Within r2SCAN meta-GGA, BeHfF6 (C2/c) is found to have a computed electronic band gap of 7.4 eV.
Within HSE06 hybrid DFT, cubic MgRa2F6 (Fm-3m) is found to have a computed electronic band gap of 8.9 eV.
2H-niobium diselenide was studied in r²SCAN+rVV10, where its photon-energy span of the hyperbolic band equals 0.00 eV, its chroma C* equals 6, its lightness index L* equals 66, its a* value equals -1, its CIE b* equals -6 and its smallest principal value of ħω_p equals 1.42 eV.
tetragonal CuLiP (I4/mmm) was studied in GGA-PBEsol, where its computed electronic band gap equals 0.0 eV.
Within r2SCAN meta-GGA, WMo2Te6 (Cm) is found to have an electronic contribution to the dielectric constant from r2SCAN of 16.91.
Within GGA-PBEsol, tetragonal RhNiH2 (I4_1/amd) (remark: the magnetic order is undecided) is found to have a maximum local magnetic moment of 0.28 Bohr magnetons, a μ_0M_s of 0.24 T, a magnitude of the spin polarization at the Fermi level of 41 % and an energy by which FM order is favored over the best competing order of 4 meV per magnetic atom.
Na2SnSe3 (Cmc21) was studied in r²SCAN+rVV10, where its computed minimum direct band gap equals 1.77 eV.
Within r²SCAN+rVV10, trigonal BaTe2O6 (P312) is found to have a formation energy per atom of -1.6 eV per atom.
Within GGA-PBEsol, CaZrPt (F-43m) is found to have a ρ of 7.56 g/cm³ and a DOS at the Fermi level of 1.05 per eV per atom.
InNaGe2O6 pyroxene was studied in HSE06 hybrid DFT, where its average volume per atom equals 13 Å³ per atom. As measured, it has a volume of 12.54 Å³/atom (293 K, diffraction).
hexagonal USr2N3Br (P-6m2) was studied in r²SCAN, for its lowest face, where its surface formation energy per unit area equals 0.51 J m-2 and its ionization potential of the surface equals 5.17 eV.
IrHg4 (Im-3m) was studied in linear response in PBEsol, where its electron-phonon coupling parameter λel-ph equals 0.57.
tetragonal Sn3AgBa (I4mm) was studied in r2SCAN meta-GGA, where its formation energy per atom equals -0.4 eV per atom.
Within r2SCAN meta-GGA, cubic TcNaSiO6 (F-43m) is found to have an average volume per atom of 10 Å³ per atom.
Ce3Ni2Al3B (P-62m) was studied in r2SCAN meta-GGA, where its average volume per atom equals 18 Å³ per atom.
LiVPO4 (P4122) was studied in r2SCAN meta-GGA, where its ρ equals 3.92 g/cm³, its energy above the convex hull of competing phases equals 61 meV per atom and its cohesive energy of the solid equals 5.46 eV per atom.
Within HSE06 hybrid DFT, rhombohedral Be2SrNa2H8 (R-3m) is found to have a computed minimum direct band gap of 5.58 eV.
cubic SnRuY2 (Fm-3m) was studied in r2SCAN meta-GGA, where its maximum local magnetic moment equals 1.05 Bohr magnetons, its μ_0M_s equals 0.00 T, its magnitude of the spin polarization at the Fermi level equals 0.0 % and its energy by which FM order is favored over the best competing order equals -45 meV per magnetic atom.
orthorhombic LiAlC2N4 (Pbcn) was studied in r²SCAN+D4, harmonic, where its min. optical phonon freq. at Γ (DFT-r2SCAN, neg. if imag.) equals 78 cm^-1, its highest q = 0 phonon frequency from the analytic part of the r2SCAN dynamical matrix equals 2322 cm^-1, its r2SCAN frequency of the softest cell-doubling mode (imaginary shown as negative) equals 50 cm^-1, its wavenumber of the largest imaginary mode at the r²SCAN level (written as negative, 0 if absent) equals 0 cm^-1, its maximum phonon wavenumber at the r2SCAN level equals 2322 cm^-1 and its r²SCAN mean phonon frequency equals 625 cm^-1.
Within r2SCAN meta-GGA, tetragonal Zn2Pt2Sr (I4/mmm) is found to have a 300 K resistivity of 8-nm-wide square nanowires calculated with the r²SCAN functional of 31.8 micro-ohm cm.
Within r2SCAN meta-GGA, hexagonal SrNaSb (P-62m) is found to have a conduction-band density of states effective mass of 0.38 mₑ, an electron effective mass in the lightest direction of 0.12 mₑ, a maximum directional electron effective mass of 0.78 mₑ, a vertical energy gap from the conduction band edge to the next band up of 0.35 eV, a hole density-of-states effective mass of 0.73 mₑ and a mh* along the lightest direction of 0.23 mₑ.
cubic LiSiSb (F-43m) was studied in r2SCAN meta-GGA, where its average volume per atom equals 19 Å³ per atom.
Within r²SCAN+rVV10, monoclinic GaBrF (P2_1/c) is found to have a magnetic moment per atom of 0.0 μ_B/atom.
Within HSE06 hybrid DFT, hexagonal ZrK2H6 (P-62m) is found to have a computed electronic band gap of 4.7 eV.